Computed values

formula; symmetry; system; functional; remark; result; lab value
Mo3Fe3Ge2; #155; -; HSE; -; "density of states within about 0.4 eV of the Fermi level 0.464 states/eV per atom; spin polarisation near the Fermi level 15.15 %; largest spin moment on one atom 3.240 μB"; -
Zn2C; P-3m1; -; DFT-LDA; -; energy of formation 0.97 eV per atom; -
ZnCaO2; #166; in the SrZnO2 lattice; DD-r2SCANH; -; theoretical band gap 4.80 eV; -
Sc6InAlN8; R3m; -; GGA-PBEsol; doubtful: the gap is so narrow that the bands may be inverted; mean electron mass 0.36 electron masses; -
Rb2CsI3; #164; -; DFT-LDA; -; mean electron mass 0.29 electron masses; -
FeB; #63; under biaxial strain of +2.4% in the (001) plane, other dimensions fixed; GGA-PBEsol; -; "density of states within about 0.2 eV of the Fermi level 0.794 states/eV per atom; mean Fermi velocity 2.742 10⁵ m/s; spin polarisation near the Fermi level -44.32 %; largest spin moment on one atom 1.401 μB; energy relative to the unstrained cell 15.79 meV/atom; mean in-plane stress, positive in tension 12.62 GPa"; unstrained FeB (Pnma): ordered moment = 1.1 μB (for Fe, 4 K, magnetisation)
Tl4O4ClFI2; #42; -; DFT-LDA; doubtful: it includes the strain energy of another functional's geometry; energy of formation -0.98 eV per atom; -
Ba2CN2BrI; #8; -; GGA-PBEsol; -; theoretical smallest direct gap 3.986 eV; -
AuKBr2; #194; in the KAuCl2 lattice; GGA-PBEsol; without LO-TO splitting; top optical phonon 279 cm⁻¹; -
RhIr; #166; -; HSE; -; volume 13.7 Å³ per atom; -
NiLaSc2; #99; -; HSE; -; "density of states within about 0.2 eV of the Fermi level 1.031 states/eV per atom; mean Fermi velocity 2.329 10⁵ m/s"; -
Sn2Pb4SeTe5; #156; -; MACE-MPA-0 (machine-learned potential); -; volume 33.7 Å³ per atom; -
Zr2Ta2AgAu; P4mm; -; GGA-PBEsol; -; theoretical band gap 0.00 eV; -
K2SiN2; I4/mmm; -; r²SCAN; -; volume 21.7 Å³ per atom; -
Fr2CsH3; I4/mmm; -; GGA-PBEsol; -; energy of formation -0.15 eV per atom; -
TaW3N4; #6; -; r²SCAN; -; density of states within about 0.2 eV of the Fermi level 0.533 states/eV per atom; -
NaBrF2; #194; -; r²SCAN; -; "density 3.235 g/cm³; mean distance to the nearest neighbour 2.088 Å; lattice constant a 3.765 Å; lattice constant c 11.78 Å; mean distance from the Br site to its 2 nearest neighbours 1.992 Å"; -
Cs2SiAsP; #46; -; EV93; -; mean electron mass 0.63 electron masses; -
SnAgAu; #44; -; HSE; doubtful: it relaxed to a cell whose proportions differ from the given one's by over 8%; theoretical band gap 0.00 eV; -
HfTl2Br6; #12; -; r²SCAN; -; "mean electronic relative permittivity 4.069; long-wavelength refractive index (mean over directions) 2.017"; -
pyrite-type GeN2; #205; biaxial ε_∥ = +0.5%, (001) plane; r²SCAN; without LO-TO splitting; top optical phonon 977 cm⁻¹; -
ErNaO2; #141; -; r2SCAN+SOC; -; "largest spin moment on one atom 2.855 μB; largest orbital moment on one atom, in size 1.007 μB"; -
RhIn6; P4/mmm; -; GGA-PBEsol; -; volume 23.4 Å³ per atom; -
InCuLa; #194; -; r²SCAN; doubtful: it relaxed to a cell whose proportions differ from the given one's by over 8%; bulk modulus 59 GPa; -
orthorhombic TaLaO4; -; -; r²SCAN; -; theoretical band gap 3.88 eV; -
AlGa5As2Sb4; #156; -; r2SCAN50; -; theoretical band gap 2.48 eV; -
SnGe; P3m1; at 4.5 GPa; GGA-PBEsol; -; density of states within about 0.2 eV of the Fermi level 0.151 states/eV per atom; -
ZnCaBa2C4O12; #6; -; HSE; -; theoretical smallest direct gap 5.833 eV; -
Ga3InBNP4; #8; -; r²SCAN; -; volume 17.4 Å³ per atom; -
Sn2Zn2SeTe3; R3m; -; r2SCAN+rVV10; -; density of states within about 0.2 eV of the Fermi level 0.080 states/eV per atom; -
Rb2TiCl4Br2; I4/mmm; +0.8% biaxial strain in the (001) plane; MS0; -; theoretical band gap 2.42 eV; -
AgK4RbO2Te; #123; -; AM05; -; mean electron mass 0.54 electron masses; -